Calculated properties

crystal & space group & system & theory & volume per atom [Å3/atom] & observed \\
\hline
thortveitite-type In$_{2}$Si$_{2}$O$_{7}$ & - & -4.5% biaxial strain parallel to (010) & MACE-MPA-0 (machine-learned potential) & 11.9 & unstrained In2Si2O7 (C2/m): volume = 11.89 Å³/atom (300 K, diffraction) \\
Sr$_{2}$BiSbO$_{6}$ & R-3, #148 & - & DFT-HSE06 & 14.8 & - \\
wurtzite InP & P6$_{3}$mc, #186 & - & DFT-HSE06 & 25.6 & InP (F-43m): volume = 25.41 Å³/atom (diffraction) \\
AgCuAl$_{2}$S$_{4}$ (silver copper aluminum sulfide) & I-42m, #121 & at 20 GPa & DFT-HSE06 & 16.7 & - \\
CaMg$_{2}$La intermetallic & Fm-3m, #225 & - & DFT-PBEsol & 30.1 & - \\
La$_{3}$Ni$_{2}$S$_{6}$ (lanthanum nickel sulfide) & I4/mmm, #139 & -1.2% biaxial strain parallel to (001) & DFT-r2SCAN & 21.6 & - \\
Cs$_{3}$NbO$_{4}$ (cesium niobium oxide) & I-42m, #121 & - & DFT-r2SCAN & 27.6 & - \\
CuSnSb (copper tin antimonide) & F-43m, #216 & - & vdW-DF-cx & 23.4 & - \\
HfV3Co4Si4 & Pm & - & DFT-PBEsol & 12.3 & - \\
LaScOS$_{2}$ & P4/nmm, #129 & - & vdW-DF2 & 21.9 & - \\
C$_{14}$H$_{4}$Te$_{12}$ & P2$_{1}$, #4 & - & rVV10 & 21.5 & - \\
PbCd$_{2}$ZnSe$_{4}$ (lead cadmium zinc selenide) & Cm, #8 & - & MACE-MPA-0 (machine-learned potential) & 30.4 & - \\
Gd3Al5O12 & Ia-3d & - & DFT-PBEsol & 11.0 & - \\
Mo$_{2}$RhNi intermetallic & Pmmn, #59 & - & DFT-PBEsol & 13.5 & - \\
HfTiAl & P63/mmc & - & DFT-HSE06 & 18.3 & - \\
C26H34N4 & P-1 & at 3 GPa & HSE06+D3 & 6.9 & C26H34N4 (P-1) at ambient pressure: volume = 8.30 Å³/atom (173 K, diffraction) \\